DFT results

When Rb2PtH6 (space group Fm-3m) is calculated with r²SCAN, the scattering efficiency of the strongest Raman line between 1800 and 2800 cm⁻¹ is 207.0 10⁻⁹ per cm and steradian.
When olivine-type cadmium orthogermanate is calculated with r²SCAN, the density is 6.24 g/cm³, the energy above competing phases is -33 meV/atom and the cohesive energy is 4.05 eV/atom. Measurements on it find a density of 6.4 g/cm³ (olivine, direct density measurement).
When zinc-blende BP (space group F-43m) is calculated with G0W0@r2SCAN, the least direct gap by G0W0 from r2SCAN is 4.52 eV and the excess of the least direct gap over the band gap by G0W0 from r2SCAN is 2.37 eV. When BP (F-43m) is measured, the smallest direct gap is 4.25 eV (film, photo- and electroreflectance).
When Lu2B2N (space group R-3m) (spin-unpolarized) is calculated with r²SCAN, the formation energy is -1.24 eV/atom.
We ran a symmetry test for polarity (on r2SCAN's structure) on K2GeCl4F2 (space group C2/m) and found that its ideal switching field is 0.0 MV/cm.
We ran PBEsol on TiWC2 (space group P63/mmc) and found that its formation energy is -0.60 eV/atom.
We ran PBEsol on Yb2CdPb (space group P4/mmm) and found that its resistivity at 300 K is 15.6 μΩ cm.
We ran r2SCAN+U on Li6NiCo2O6F3 (space group P-1) and found that its largest atomic moment is 0.97 μB, its magnetisation is 0.00 T and its lead of parallel spins over the best other order is -5 meV per magnetic atom.
We ran HSE06 on Ti(SeO3)2 (space group Pa-3) and found that its electronic permittivity is 3.73, its lowest optical vibration at Γ is 58 cm⁻¹ and its highest vibration at Γ, with the longitudinal shift is 943 cm⁻¹.
We ran PBE on K2LaO2 (space group P-3m1) and found that its formation energy is -2.04 eV/atom.
We ran r2SCAN+rVV10 on TlNbOCl4 (space group C2) and found that its magnetic moment is 0.00 μB/atom.
When LiCaMg3Ge3 (space group Pmm2) is calculated with r²SCAN, the volume is 21.3 Å³/atom.
We ran r²SCAN on BaIn2Ga2 (space group I4/mmm) and found that its volume is 25.9 Å³/atom.
We ran HSE06 with spin-orbit coupling on ScCuCdP2 (space group P3m1) and found that its computed band gap is 0.11 eV.
We ran r²SCAN on YAu6 (space group R-3) (spin-unpolarized) and found that its volume is 18.7 Å³/atom.
We ran r²SCAN on BCN (space group P3m1) and found that its formation energy is -0.75 eV/atom.
We ran r²SCAN on ZnGa2O4 (zinc gallate) (space group Imma) (remark: or more) and found that its hole mass in the heaviest direction is 50 mₑ.
We ran PBE on Li2ScIn (space group Fm-3m) and found that its formation energy is -0.27 eV/atom.
We ran r2SCAN+rVV10 on Ag2MgGeTe4 (space group I-4) and found that its volume is 31.4 Å³/atom.
We ran the Wannier-Mott model (on r2SCAN's masses and permittivity) on CsAg3S2 (space group C2/m) and found that its radius of the exciton by the Wannier-Mott model is 18.8 Å and its binding energy of the exciton by the Wannier-Mott model is 0.061 eV.
When MgHfF6 (space group R-3) is calculated with r²SCAN, the electronic permittivity is 1.97, the lowest optical vibration at Γ is 54 cm⁻¹ and the highest vibration at Γ, with the longitudinal shift is 660 cm⁻¹.
When Sc2O2S (space group P63/mmc) is calculated with rev-vdW-DF2, the density is 3.80 g/cm³ and the energy above competing phases is -45 meV/atom.
When LiCaSb (space group P4/nmm) is calculated with r2SCAN+rVV10, the density is 3.78 g/cm³, the energy above competing phases is 24 meV/atom and the cohesive energy is 3.30 eV/atom.
We ran r2SCAN+rVV10 on SnIBr (tin(II) bromide iodide) (space group Pnma) and found that its volume is 33.5 Å³/atom.